Computed values

Compound & Symmetry & Method & Volume [Å^3/atom] & measured \\
\hline
NaH & Fm-3m, cubic & PBEsol+D3(BJ) & 12.8 & volume = 14.53 Å³/atom (diffraction) \\